Calculated properties

1. Ba₂Ge₃Rh₂Si₃ (#5), uniaxial [001] strain of -2.25%: DFT-PBEsol V/N 19.5 A^3/atom
2. C₄Nb₂SiTa (#156): DFT-PBEsol softest optical mode frequency at q = 0 (negative if unstable) 66.68 cm^-1
3. rhombohedral graphite (carbon), -2.4% equibiaxial strain in (0001), other strain components zero: rev-vdW-DF2 calculated bandgap energy 0.00 eV; vs lab value: unstrained C (diamond, Fd-3m): band gap = 5.47 eV
4. O₇Pb₂SnZr (#5): DFT-r2SCAN V/N 13.8 A^3/atom